Simulation summary

## Si6GeC5 (space group P31m), +3% shear strain between [1-100] and [0001]
PBEsol results
strain energy per atom: 3.778 meV atom⁻¹
shear stress τ: 3.439 GPa

## Ge5S4Te (space group C2/m)
PBEsol results
remark: without LO-TO splitting
ω$_{max}$(Γ): 224 cm⁻¹

## In2Ga3P4Sb (space group R3m)
r2SCAN results
E$_{form}$: -0.35 eV/atom

## VNb$_{6}$In (space group #200)
PBEsol results
lowest ω$_{opt}$(Γ) (< 0 if imaginary): 109.4 cm⁻¹
electron-phonon coupling constant λ: 0.466
electron MFP at room temperature: 2.364 nm

## LaPd2Si (space group R-3m)
MS2 results
mean atomic volume: 19.8 Å³/atom

## CsGaTe$_{2}$ (space group #2)
HSE06 results
calculated E$_{g}$^dir: 2.608 eV
orientationally averaged effective hole mass (harmonic average): 0.601 m0

## skippenite (Bi2Se2Te) (space group R-3m), +3.6% shear strain between [1-100] and [11-20]
optB86b-vdW results
remark: without LO-TO splitting
ω$_{max}$(Γ): 166 cm⁻¹
measured: unstrained Bi2Se2Te (rhombohedral tetradymite-type, R-3m): highest zone-centre phonon 159 cm⁻¹ (300 K, polarised micro-Raman)

## ordered LaPtSb$_{0.75}$As$_{0.25}$ (space group #44)
r2SCAN results
mean interatomic distance between antimony and its 3 nearest neighbouring atoms: 2.645 angstrom

## NaAsS$_{2}$ (space group #6)
B1WC results
calculated bandgap: 1.07 eV
measured: NaAsS2 (P21/c): band gap 2.23 eV

## Ce$_{2}$O$_{2}$Se (space group #164)
r2SCAN results
remark: doubtful: the cell isn't fully relaxed
magnetization M: 0.40 μB/atom

## TaMo$_{3}$C$_{2}$N$_{2}$ (space group #156)
PBEsol results
C$_{33}$: 830.1 GPa
C$_{44}$: 282.2 GPa
Poisson's ratio ν$_{H}$ in the Hill approximation: 0.229
polycrystalline longitudinal elastic wave velocity v$_{l}$: 8.015 km/s
transverse acoustic velocity v$_{T}$ in polycrystalline form: 4.751 km/s
θ$_{D}$ from the mean sound velocity: 721.1 K

## NbTiC (space group #129)
r2SCAN results
E$_{form}$: -0.58 eV/atom

## Y2H2SeS3 (space group Pm), -0.75% uniaxial strain along [010]
rVV10 results
strain energy per atom: 0.281 meV atom⁻¹
stress along the uniaxial loading direction (positive for tension): -0.543 GPa

## MoAl$_{2}$ (space group #59)
MACE-MPA-0 (machine-learned potential) results
mean atomic volume: 15.2 Å³/atom

## CdBe$_{7}$S$_{5}$Se$_{3}$ (space group #156), biaxially strained by +1% in the (0001) plane
PBEsol results
lowest ω$_{opt}$(Γ) (< 0 if imaginary): 38.25 cm⁻¹
average electronic part of the relative permittivity: 5.828
directionally averaged long-wavelength refractive index: 2.414
refractive index difference n$_{e}$ − n$_{o}$: 0.046

## SnHgS$_{2}$ (space group #156), +1.5% [11$\bar{2}$0] uniaxial strain, lateral dimensions fixed
r²SCAN+SOC results
remark: doubtful: it relaxed to a cell whose proportions differ from the given one's by over 8%
calculated bandgap: 0.32 eV

## Sn$_{4}$PN$_{7}$ (space group #146)
HLE17 results
remark: doubtful
orientationally averaged effective hole mass (harmonic average): 0.622 m0

## ordered In$_{0.2}$Ga$_{0.6}$Al$_{0.2}$P (space group #8)
LDA results
mean atomic volume: 20.7 Å³/atom

## Ba2CaSbBr2Cl (space group P4/mmm)
r²SCAN+SOC results
orientationally averaged effective hole mass (harmonic average): 0.302 m0

## PdPt$_{3}$Zn$_{4}$ (space group #123)
HISS results
calculated bandgap: 0.00 eV

## WCuAl (space group #69)
r²SCAN+rVV10 results
mean atomic volume: 14.1 Å³/atom

## TiMoZn$_{4}$ (space group #123)
PBEsol results
lowest ω$_{opt}$(Γ) (< 0 if imaginary): 80.73 cm⁻¹
basal-plane ρ$_{e}$-ph at room temperature: 14.42 uOhm cm
phonon contribution to the c-axis resistivity at room temperature: 51.54 uOhm cm
electron-phonon coupling constant λ: 0.442
electron MFP at room temperature: 8.573 nm

## Sn$_{4}$PbSeTe$_{4}$ (space group #8)
revPBE0 results
mean atomic volume: 33.3 Å³/atom

## YAgS$_{2}$ (space group #156)
HSE06 results
calculated bandgap: 3.02 eV

## Ti$_{4}$Rh (space group #166)
vdW-DF-C09 results
N(E) within ~0.2 eV of E$_{F}$: 1.077 states/eV per atom

## LaAuOS (space group Cmme)
PBEsol results
mean atomic volume: 18.8 Å³/atom

## YTa$_{2}$Ru$_{3}$ (space group #123)
PBEsol results
calculated bandgap: 0.00 eV

## V$_{2}$WTi$_{2}$ (space group #166)
PBEsol results
incompressibility: 183 GPa

## MgCdPbZnSe$_{4}$ (space group #82), under uniaxial strain of +2% in the [110] direction
HSE06 results
calculated bandgap: 1.88 eV

## Ca$_{3}$SrTa$_{2}$O$_{9}$ (space group #176)
MACE-MPA-0 (machine-learned potential) results
incompressibility: 93 GPa

## K$_{2}$Mg$_{2}$PBi (space group #99)
r²SCAN+D4 results
mean atomic volume: 28.9 Å³/atom

## Ge$_{3}$PbC$_{4}$ (space group #187)
rev-vdW-DF2 results
C$_{44}$: 5.59 GPa
Poisson's ratio ν$_{H}$ in the Hill approximation: 0.285